Computed values

tetragonal SnPb3SeTe3 (P4/mmm, No. 123) (uniaxial strain ε = +1% along [110]) was studied in DFT (PBE), where its volume equals 33.7 Å³/atom. orthorhombic ordered Sn0.75Si0.25O2 (Pmmm, No. 47) (under biaxial strain of -1% in the (010) plane) was studied in PET-OMat-S (machine-learned potential), where its volume equals 11.3 Å³/atom. Within DFT (PBE), orthorhombic PdPtCo2 (Cmmm, No. 65) ((100)-layered antiferromagnetic order) is found to have a volume of 13.4 Å³/atom. Within SCAN, trigonal YIn5N6 (P31m, No. 157) is found to have a volume of 16.0 Å³/atom. Within DFT (PBE), rhombohedral ordered W0.5Mo0.5 (R-3m, No. 166) is found to have a volume of 16.4 Å³/atom. trigonal In2Ti4CO (P-3m1, No. 164) (under biaxial strain of -0.5% in the (0001) plane) was studied in DFT (PBEsol), where its volume equals 14.3 Å³/atom. Within Stillinger-Weber (force field), monoclinic ZnCd3Se2Te2 (Cm, No. 8) (uniaxial strain ε = -2% along [001]) is found to have a volume of 29.0 Å³/atom. orthorhombic In6NiFe2La (Pmmn, No. 59) was studied in DFT (PBE), where its volume equals 21.0 Å³/atom. Within GFN1-xTB (tight binding), Ga2AlP3 (Cc) is found to have a volume of 22.1 Å³/atom. monoclinic NbTaK2O6 (Pm, No. 6) was studied in DFT (PBEsol), where its volume equals 12.7 Å³/atom. tetragonal ordered Cd0.5Zn0.5Te (P-4m2, No. 115) (uniaxial strain ε = -1.6% along [001]) was studied in DFT (PBEsol), where its volume equals 30.6 Å³/atom. PdCo (R-3m) (-1.5% biaxial strain in the (0001) plane) was studied in MACE-MPA-0 (machine-learned potential) (remark: not the ground state), where its volume equals 13.2 Å³/atom. orthorhombic GaInAg2Te4 (Fmm2, No. 42) was studied in DFT (LDA), where its volume equals 30.5 Å³/atom. rhombohedral Al4Ni3Pt (R3, No. 146) was studied in DFT (PBEsol), where its volume equals 12.7 Å³/atom. Within DFT (PBEsol), NaMgHBr2 (Pmmm) (at 1.5 GPa) is found to have a volume of 19.9 Å³/atom. Mg2ScTa (Pmm2) (+2% biaxial strain in the (001) plane) was studied in MACE-MPA-0 (machine-learned potential), where its volume equals 21.0 Å³/atom. Within DFT (PBEsol), hexagonal CoMnGe (P6_3/mmc, No. 194) is found to have a volume of 11.7 Å³/atom. Within DFT (r2SCAN), WZn3 (Pm-3m) is found to have a volume of 14.0 Å³/atom. InGa5Al2Se8 (P3m1) was studied in SevenNet-l3i5+D3(BJ) (machine-learned potential), where its volume equals 25.2 Å³/atom. cubic FeIrMn6N2 (Fm-3m, No. 225) (under biaxial strain of -1.2% in the (001) plane) was studied in PET-OMat-S (machine-learned potential), where its volume equals 10.8 Å³/atom. Within vdW-DF-cx, cubic Ga4SbN3 (P-43m, No. 215) is found to have a volume of 15.5 Å³/atom. Within PET-OMat-S (machine-learned potential), Fe3Co2Ni (Cmmm) (+3% uniaxial strain along [100]) is found to have a volume of 11.5 Å³/atom. trigonal NiFeTe2 (P-3m1, No. 164) (under biaxial strain of -3% in the (10-10) plane) was studied in DFT (PBEsol), where its volume equals 16.5 Å³/atom. hexagonal silicon carbide (SiC) (P-6m2, No. 187) was studied in SevenNet-0 (machine-learned potential), where its volume equals 8.0 Å³/atom. Experimentally, SiC (R3m) has a volume of 10.33 Å³/atom (diffraction). cubic double perovskite barium zinc tungstate (uniaxial strain ε = -2.4% along [110]) was studied in PET-MAD-S 1.6+D3(BJ) (machine-learned potential), where its volume equals 13.1 Å³/atom. Experiment gives unstrained Ba2ZnWO6 (Fm-3m) a volume of 13.37 Å³/atom (diffraction). Within DFT (LDA), hexagonal NiSe (P63/mmc) (+1% biaxial strain in the (11-20) plane) is found to have a volume of 14.4 Å³/atom. In the lab, unstrained NiSe (P63/mmc) shows a volume of 15.55 Å³/atom (diffraction). Within DFT (PBEsol), SiGe (P-3m1) is found to have a volume of 21.4 Å³/atom. tetragonal Ge2Sn (I4/mmm, No. 139) was studied in rev-vdW-DF2, where its volume equals 21.8 Å³/atom. Within PBE+U, cubic ScMg3 (Pm-3m, No. 221) is found to have a volume of 23.1 Å³/atom. Within SevenNet-0+D3(BJ) (machine-learned potential), Hf5S6Se4 (P3m1) (-2% biaxial strain in the (0001) plane) is found to have a volume of 21.7 Å³/atom. CdHgZnSe3 (C2221) was studied in Stillinger-Weber (force field), where its volume equals 26.1 Å³/atom. Within MACE-MPA-0+D3(BJ) (machine-learned potential), Ag2S (Cmcm) (remark: doubtful: it relaxed to a cell whose proportions differ from the given one's by over 8%) is found to have a volume of 19.1 Å³/atom. In experiments on Ag2S (P21/c), the volume is 17.97 Å³/atom (diffraction).